Simulation summary

formula	space group	case	method	remark	result	measured
ordered Ca0.5Sr0.5I0.5Cl1.5	R3m, No. 160	-	PBEsol	-	V/N 30 Å3/atom	-
HgPbF6	R-3, No. 148	-	HSE06	-	V/N 18 Å3/atom	-
ordered MgS0.2Se0.8	Immm, No. 71	P = 4 GPa	HSE06	-	theoretical minimum direct band gap 2.825 eV	-
SrCdZn2In	Imm2, No. 44	-	r²SCAN	-	D(E) averaged from about 0.2 eV below to about 0.2 eV above E_F 0.437 states/eV per atom; directionally averaged bare plasma frequency 6.057 eV; directionally averaged resistivity–mean free path product 12.14 10⁻¹⁶ Ω m²	-
Sc2SnN	Immm	-	HSE06	-	V/N 20 Å3/atom	-
anatase HfO2	I4_1/amd, No. 141	uniaxially strained by +2% along [001], zero transverse strain	PBE0	-	theoretical energy band gap 6.9 eV	unstrained HfO2 (monoclinic, P21/c): band gap = 6.0 eV (approximate)
AlB2-type MgB2	P6/mmm, No. 191	-	CHGNet 0.3.0 (machine-learned potential)	-	V/N 10 Å3/atom	volume = 9.68 Å³/atom (diffraction)
YHBr2	P6_3/mmc, No. 194	-	MS-PBEl	doubtful: it includes the strain energy of another functional's geometry	ΔH_f -1.6 eV atom⁻¹	-
NaAuBaTeSe	P2, No. 3	-	r²SCAN	-	⟨d_NN⟩ for Se 2.433 angstrom; ⟨d_NN⟩ for Te 2.584 angstrom	-
MoSi2-type Au2Al	-	(001) in-plane biaxial strain of -0.5%	HSE12	-	V/N 16 Å3/atom	-
LuGaSe2	R-3m, No. 166	-	SCAN	-	theoretical energy band gap 0.9 eV	-
TiHfAu	P-3m1, No. 164	-	r²SCAN	-	V/N 18 Å3/atom	-
Y2Au3Si	R-3m, No. 166	-	r²SCAN+SOC	-	theoretical energy band gap 0.0 eV	-
Cr2Sn	I4/mmm, No. 139	-	PET-OMat-S (machine-learned potential)	-	K_0 108 GPa	-
SrCaNCl	P6_3mc, No. 186	-	PBEsol	-	Hill-averaged shear modulus G_H 34.62 GPa; VRH Young's modulus 86.62 GPa; second-order elastic constant C11 112.2 GPa; second-order elastic constant C12 37.39 GPa; second-order elastic constant C13 28.36 GPa	-
BaZnGe	P-6m2	-	OFR2	-	D(E) averaged from about 0.2 eV below to about 0.2 eV above E_F 0.448 states/eV per atom; average v_F 1.929 10⁵ m/s	-
InGa3Al2P6	Pmm2, No. 25	-	LDA	-	ΔH_f -0.4 eV atom⁻¹	-
Ca3AlO	Pm-3m	on the lattice of Ca3InO	v2-sregTM	-	D(E) averaged from about 0.2 eV below to about 0.2 eV above E_F 0.697 states/eV per atom	-
Bi6WO12	R-3, No. 148	-	r²SCAN	-	V/N 16 Å3/atom	-
TiCu7	Fm-3m, No. 225	-	r²SCAN	-	net magnetic moment μ 0.1 μ_B/atom	-
ordered Mg0.4Zn0.6S0.4Te0.6	R3m, No. 160	-	r²SCAN	-	V/N 26 Å3/atom	-
ordered AlP0.5As0.25Sb0.25	Amm2, No. 38	(001) in-plane biaxial strain of -1.5%	r²SCAN	-	a-axis lattice constant 3.967 angstrom; lattice constant b 7.940 angstrom; lattice constant c 11.57 angstrom; volumetric mass density 3.341 g/cm^3; ⟨d_NN⟩ 2.417 angstrom; minimum first-shell coordination distance d_min of P 2.364 angstrom	-
PdSnF6	R-3, No. 148	(0001) in-plane biaxial strain of +0.75%	PBEsol	-	lowest zone-centre optic mode frequency (negative when imaginary) 50.52 cm^-1	-
Ba2NiSeO6	Fm-3m, No. 225	-	LDA	not the ground state	D(E) averaged from about 0.2 eV below to about 0.2 eV above E_F 0.554 states/eV per atom; spin polarization near E_F -71.45 %; maximum spin magnetic moment on a single atom 1.363 Bohr magnetons	-
ScHfAl	P4/nmm, No. 129	-	PBEsol	-	resistivity ρ at 300 K 59 μΩ-cm	-
ordered Mg0.4Zn0.6S0.8Se0.2	Imm2, No. 44	-	PBEsol+U	doubtful	direction-averaged hole mass m_h (harmonic mean) 0.948 m_0	-
ZrSi2	I4/mmm, No. 139	-	MACE-MPA-0 (machine-learned potential)	-	V/N 16 Å3/atom	ZrSi2 (Cmcm): volume = 16.79 Å³/atom (diffraction)
MgTi2Cr	P4/mmm, No. 123	-	PBEsol	-	K_0 90 GPa	-
LaIr2Zn2	I4/mmm, No. 139	-	r²SCAN+SOC	-	D(E) averaged from about 0.2 eV below to about 0.2 eV above E_F 0.453 states/eV per atom	-
Mg2Pd3Ga	P-3m1, No. 164	-	PBEsol+SOC	-	theoretical energy band gap 0.0 eV	-
ordered Hg0.25Mg0.75Se0.75Te0.25	P3m1, No. 156	(11-20) in-plane biaxial strain of -2.4%	PBEsol	-	V/N 28 Å3/atom	-
CsCl-type PdCu	-	-	HSE06	-	V/N 14 Å3/atom	volume = 13.34 Å³/atom (diffraction)